Computed values

formula, symmetry, system, functional, remark, volume [Å³/atom], experiment
BiCu, P6₃/mmc, -, PET-MAD-S 1.6 (machine-learned potential), -, 21, -
InCd₂As, P6₃/mmc, at 2 GPa, PET-MAD-S 1.6 (machine-learned potential), -, 23, -
Sc₅C₃N, P6₃mc, -, PBEsol, -, 15, -
SnSiO₄, P2₁, -, PBE, -, 15, -
AlGaInP₃, P3m1, -, r2SCAN, -, 22, -
SnTiSr₂O₆, Fm3̄m, -, PET-MAD-S 1.6 (machine-learned potential), -, 13, -
PbGeNAs, P3m1, -, PET-OMat-S (machine-learned potential), -, 20, -
SrCu2O2, I41/amd, +1.6% biaxial strain in the (001) plane, rigid-ion Morse (force field), doubtful: it relaxed to a cell whose proportions differ from the given one's by over 8%, 14, -
Ti₈CN₃, P2/m, at 6 GPa, GFN1-xTB (tight binding), doubtful: it relaxed to a cell whose proportions differ from the given one's by over 8%, 12, -
LuCs₃Br₆, Fm3̄m, -, PET-OMAD-S (machine-learned potential), -, 44, -
TaBiSe₄, P6̄m2, -1.5% biaxial strain in the (0001) plane, PBE+D3(BJ), -, 24, -
Al₂Ga₄N₃P₃, P3m1, at 9 GPa, PBEsol, -, 14, -
GaMn₃Li₂O₈, R3̄m, at 8 GPa, SevenNet-l3i5 (machine-learned potential), -, 10, -
ZrSSe, P3m1, -, optB88-vdW, -, 24, -
Ba2BiTaO6, Amm2, -, PBEsol, -, 17, -
Sn₃Sr₂BaO₉, P4/mmm, -, rigid-ion Morse (force field), -, 14, -
AlGaIn₂O₆, Cm, -1.2% biaxial strain in the (100) plane, SevenNet-l3i5 (machine-learned potential), -, 12, -
rhombohedral graphite (C), R-3m, started as R-3m (form 2), r²SCAN+rVV10, -, 9, volume 8.74 Å³/atom (diffraction)
Sn5Ge6Si3, R3m, -1% biaxial strain in the (0001) plane, PBEsol, -, 26, -
NbLiNCl, P6̄m2, -, PET-OMat-S (machine-learned potential), -, 14, -
WSnO₅, Pmc2₁, -2% uniaxial strain along [001], r²SCAN+SOC, -, 16, -
D03 AlCu₃, Fm3̄m, -, r2SCAN, -, 12, -
H₂HfTeO₆, R3̄, -, PBE, -, 9, -
Pt₃Fe₂, R3̄m, spins alternating (11-20) planes, LDA, doubtful, 13, -
SrCsBr₃, P1, at 2 GPa, LDA, -, 36, -
SrFe2PbO6, P4/mmm, at 8 GPa, LDA, -, 10, -
Bi₂PrO₄I, P4/mmm, at 8 GPa, PBEsol, -, 17, Bi2PrO4I (P4/mmm) at ambient pressure: volume 18.94 Å³/atom (diffraction)
CoGe, P6₃/mmc, -, PBEsol, -, 13, -
NaInO, P4₂22, -, r2SCAN, -, 21, -
Si11GeN16, P1, -, GFN1-xTB (tight binding), -, 12, -
SnInMn₆C₂, P4/mmm, -, LDA, -, 11, -
SnGeSi₁₀, Cm, +2.4% biaxial strain in the (001) plane, GFN1-xTB (tight binding), -, 24, -